When In2 Sn1 [C2/m, #12] is calculated with PBEsol, the density of states within about 0.2 eV of the Fermi level is 0.502 states/eV per atom and the mean Fermi velocity is 11.66 10⁵ m/s.

When Sb substituting for Ge (site 1 of 5) in C2 Ge5 Si3 [Cm, #8] (20% Sb) is calculated with r2SCAN, the density of states within about 0.4 eV of the Fermi level is 0.167 states/eV per atom.

In experiments on Cu (Fm-3m), the mean surface energy is 1.65 J/m² (solid-vapour). When a (1 1 1)-oriented face-centered cubic copper surface (16.8 Å film) is calculated with PBEsol, the surface energy is 2.02 J/m2.

We ran PBEsol on a neutral interstitial F atom in Al2 As1 Ga1 P2 [P3m1, #156] (24-atom cell) and found that its largest shift of a host atom is 0.339 Å.

We ran PBEsol on Au substituting for Cu in CuZnS2 [P3m1] (under +2% of biaxial strain in the (0001) plane, 1 in 9) and found that its substitution energy is 0.67 eV.

We ran LDA on a nanosheet of Pt2 S2 Se1 Te1 [P3m1, #156] (3 layers) (remark: doubtful) and found that its work function is 5.51 eV.

When a (1 0 0)-oriented Ge1 Si3 Zr2 surface [C2, #5] (4.5 Å film) is calculated with PBE, the work function is 3.91 eV.

When molybdenum phosphide (MoP) [P6̄m2, #187] is calculated with r2SCAN, the density of states within about 0.2 eV of the Fermi level is 0.372 states/eV per atom and the mean Fermi velocity is 6.410 10⁵ m/s.

Experiment gives bulk Ge2 S1 Se1 (alloy, Pnma) a smallest direct gap of 1.38 eV (polarised absorption and photoreflectance). We ran GLLB-SC on a nanosheet of Ge2 S1 Se1 [Pmc2₁, #26] (4 layers) and found that its computed smallest direct gap is 1.615 eV.

We ran r2SCAN on a nanosheet of Bi1 Sb1 Sn1 Te4 [R3m, #160] (2 layers) (remark: doubtful) and found that its electron affinity is 4.22 eV.

We ran LDA on a neutral Se vacancy in WSeTe [P-3m1] (24-atom cell, from the pure elements) (remark: doubtful: it includes the strain energy of another functional's geometry) and found that its defect formation energy is 3.72 eV.

We ran PBEsol on a (112̄0)-oriented Al2 Hf1 O6 Pb1 surface [P3̄m1, #164] (7.0 Å film) and found that its computed smallest direct gap is 1.747 eV.

We ran PBEsol on a neutral P-on-Ga antisite (site 1 of 2) in Ga2AlP3 [P3m1] (24-atom cell) and found that its mean outward shift of the defect site's first shell of neighbours is -0.032 Å and its largest shift of a host atom is 0.141 Å.

When Hf1 Se6 Sn2 [C2/m, #12] is calculated with PBE+D3(BJ), the volume is 25.3 Å³/atom.

When Mo2 Se3 Te3 W1 [Cm, #8] is calculated with r2SCAN+D3(BJ), the density is 8.049 g/cm³, the mean distance to the nearest neighbour is 2.593 Å, the lattice constant a is 5.925 Å, the lattice constant b is 10.26 Å, the lattice constant c is 7.038 Å and the β of the conventional cell is 106.3 °.

When P substituting for S (site 3 of 3) in S1 Se1 Sn1 [P3m1, #156] (1 in 12) is calculated with PET-OMat-S+D3(BJ) (machine-learned potential), the substitution energy is 1.74 eV.